* orthorhombic Ta4O7Cl5 (Pmmm, #47): r2SCAN meta-GGA formation energy from the elements -2.51 eV atom⁻¹
* MgMnSi2O6 (P21/c): r²SCAN+U ρ_calc 3.56 g/cm^3, energy above the lowest-energy combination of other phases -9 meV per atom; vs experiment: density 3.66 g/cm³ (kanoite)
* tetragonal LiAlSiS4 (I-4, #82): r2SCAN meta-GGA high-frequency dielectric constant ε∞ (r2SCAN) 4.23
* Sr2LuTaO6 (I4/m): r2SCAN meta-GGA formation energy from the elements -3.47 eV atom⁻¹
* Cu2GaAlSe4 (Pmn21), no spin: r2SCAN meta-GGA formation energy from the elements -0.65 eV atom⁻¹
* MoB2 (P-6m2): r2SCAN meta-GGA net magnetization 0.00 Bohr magnetons per atom
* monoclinic AsOBr (C2, #5): HSE06 hybrid DFT computed energy gap 4.07 eV
* tetragonal AgGaGeSe4 (I-4, #82): r²SCAN+rVV10 computed energy gap 1.65 eV; vs experiment: Ag0.5Ga0.5Ge0.5Se2 (alloy, I-42d): band gap 1.86 eV
* tetragonal Pt5CdAs (P4/mmm, #123): r2SCAN meta-GGA net magnetization 0.00 Bohr magnetons per atom
* hexagonal Nb2In2Pb13S3 (P-6m2, #187): r²SCAN, from the Fermi surface mean plasma frequency 5.65 eV
* monoclinic MgIn2Se4 (C2/m, #12): r²SCAN+rVV10 ρ_calc 4.96 g/cm^3, energy above the lowest-energy combination of other phases -14 meV per atom, cohesion energy 3.48 eV atom⁻¹
* tetragonal AgAlSnSe4 (I-4, #82): HSEsol formation energy from the elements -0.60 eV atom⁻¹
* PtAuPb (Cmcm): r2SCAN meta-GGA ρ_calc 16.14 g/cm^3, cohesion energy 4.10 eV atom⁻¹, total DOS at the Fermi energy 0.40 per eV per atom
* cubic AlNbO4 (F-43m, #216): DFT (PBE) formation energy from the elements -2.80 eV atom⁻¹
* triclinic V5O6 (P-1, #2): r²SCAN+U V/N 10.3 Å^3/atom
* orthorhombic RbNaTe3 (Cmc2_1, #36): HSE06 hybrid DFT computed energy gap 1.40 eV